DFT results

| formula | space group | case | functional | remark | top zone-centre optical mode [cm-1] | observed |
|---|---|---|---|---|---|---|
| Hg1 In2 Mg2 Sn1 | Pm, #6 | - | MACE-MPA-0 (machine-learned potential) | without LO-TO splitting | 186 | - |
| B4 C4 Sc1 Sr1 | P4/m, #83 | - | PET-OMAD-S (machine-learned potential) | without LO-TO splitting | 1335 | - |
| Mg7 Mn1 | Fm3̄m, #225 | - | DFT-PBE | not the ground state; without LO-TO splitting | 277 | - |
| As1 In1 Ni2 | Pmn2₁, #31 | - | PET-OMat-S (machine-learned potential) | without LO-TO splitting | 271 | - |
| Hf3NbO8 | P-4m2 | - | SevenNet-0 (machine-learned potential) | without LO-TO splitting | 614 | - |
| Cd1 O2 Sn1 | P4mm, #99 | external pressure of 1 GPa | r²SCAN+D3(BJ) | without LO-TO splitting | 503 | - |
| BiScO3 | R3c | - | DFT-PBE | without LO-TO splitting | 630 | - |
| cesium peroxide | Immm, #71 | uniaxial strain ∥ [001]: +2% | DFT-PBEsol | without LO-TO splitting | 834 | unstrained CsO (Immm): highest zone-centre phonon = 742 cm⁻¹ (by Raman scattering) |